Ti6Zr3CN2 in C2/m, (001) biaxial strain, ε = +1.6%
functional: PET-MAD-S 1.6 (machine-learned potential)
V/N: 15.6 Å³/atom

PtRu2Ta in I-4m2
functional: r²SCAN-L
V/N: 15.1 Å³/atom

Al2GaN3 in Imm2
functional: MACE-MPA-0 (machine-learned potential)
V/N: 11.0 Å³/atom

In3CuLa4 in Pmm2, under uniaxial strain of -0.5% in the [010] direction
functional: HSE06
V/N: 31.3 Å³/atom

Ag2IrRuLa4 in Pm
functional: GGA-PBEsol
V/N: 25.4 Å³/atom

Mo2InKO8 in P-3m1
functional: GGA-PBEsol
V/N: 17.8 Å³/atom
expt.: Mo2InKO8 (Pnma): volume 15.81 Å³/atom (diffraction)

BiCuBaSe3 in P21/m
functional: GGA-PBEsol
V/N: 27.2 Å³/atom

GaInAg2Se2Te2 in C2, (001) biaxial strain, ε = +2%
functional: PET-OMAD-S+D3(BJ) (machine-learned potential)
V/N: 28.0 Å³/atom

AlBN2 in P3m1, P = 4 GPa
functional: r²SCAN
V/N: 8.1 Å³/atom

SnPb2CaTe4 in P2/m, under uniaxial strain of -1.2% in the [001] direction
functional: WC
V/N: 32.3 Å³/atom

InGeTe2 in R-3m, under uniaxial strain of +1% in the [1-100] direction
functional: GGA-PBEsol
V/N: 27.5 Å³/atom

Zn3Cd2S2Se3 in Imm2, (001) biaxial strain, ε = +0.5%
functional: r²SCAN+D4
V/N: 23.5 Å³/atom

SiC in Imm2
functional: HSE06
V/N: 11.7 Å³/atom
expt.: SiC (R3m): volume 10.36 Å³/atom (diffraction)

Al2Zn2Se5 in P-3m1
functional: r²SCAN+D3(BJ)
V/N: 22.1 Å³/atom

Zn3HfLi2 in P4/mmm
functional: r²SCAN+SOC
V/N: 15.4 Å³/atom

AlCuPdIr in F-43m, under uniaxial strain of -1% in the [110] direction
functional: MACE-MPA-0 (machine-learned potential)
V/N: 13.6 Å³/atom